[r2SCAN] HfN2Zn in P3m1: volume = 12.0 Å³/atom
[PBEsol] Al2BaO6Ti in R-3: volume = 13.3 Å³/atom
[r2SCAN] Pd4ScSr2YZn4 in C2/m: volume = 21.5 Å³/atom
[PBEsol] ordered Ta0.5Nb0.5Mo6 in R-3, +0.75% isotropic strain within the (0001) plane: volume = 15.7 Å³/atom
[MACE-MPA-0 (machine-learned potential)] Pd2NiSi4 in C2/m: volume = 14.9 Å³/atom
[optB86b-vdW] CoTa7 in Im-3m: volume = 17.0 Å³/atom
[HSE06+D3(BJ)] C22H12S4 in P-1 (remark: doubtful: the cell isn't fully relaxed): volume = 10.7 Å³/atom [measured: volume = 10.92 Å³/atom (93 K, diffraction)]
[SevenNet-0 (machine-learned potential)] F6RuY in R-3m: volume = 11.9 Å³/atom
[PBEsol] NbNi8V in Pmmm: volume = 11.2 Å³/atom
[HSE06] KNiO6I in P312, -1.2% uniaxial strain along [0001]: volume = 14.2 Å³/atom
[PBEsol] Pd6CoAl2 in Fmmm, -1% biaxial strain in the (001) plane: volume = 13.8 Å³/atom
[PBEsol] AgCa2Ga4Pd3 in P-4m2, -1% isotropic strain within the (001) plane: volume = 18.6 Å³/atom
[r2SCAN] K3SbO4 in P-43n: volume = 20.5 Å³/atom
[HSE06] BaCl2HgO2Pb in Cm: volume = 24.0 Å³/atom
[PBEsol] Ca2EuGa4 in Immm: volume = 23.4 Å³/atom
[r2SCAN] Ge3Si2C in P3m1, +3% uniaxial strain along [0001]: volume = 18.6 Å³/atom
[LDA] Cs3F6Tl in I4/mmm: volume = 22.0 Å³/atom [measured: volume = 22.22 Å³/atom (diffraction)]
[r2SCAN] In7Te10 in R32: volume = 38.0 Å³/atom [measured: volume = 35.52 Å³/atom (diffraction)]
[r2SCAN] Ag2MgMnO4 in P2/m: volume = 11.8 Å³/atom
[BEEF-vdW] chalcopyrite silver aluminum sulfide, +1% isotropic strain within the (100) plane: volume = 22.2 Å³/atom [measured: unstrained AgAlS2 (I-42d): volume = 20.80 Å³/atom (diffraction)]
[r2SCAN] AlGa2In5N8 in P3m1: volume = 13.9 Å³/atom
[r2SCAN] tetragonal LaVO4 in I41/amd, +2.25% biaxial strain in the (001) plane: volume = 15.7 Å³/atom [measured: unstrained LaVO4 (P21/c): volume = 13.90 Å³/atom (293 K, diffraction)]
[TM] Al5As4InP2 in P3m1, ε_[1-100] = -1%, uniaxial: volume = 22.5 Å³/atom
[PET-OMAD-S (machine-learned potential)] Ba3Ge2Si2 in Immm, +2.25% isotropic strain within the (001) plane: volume = 29.3 Å³/atom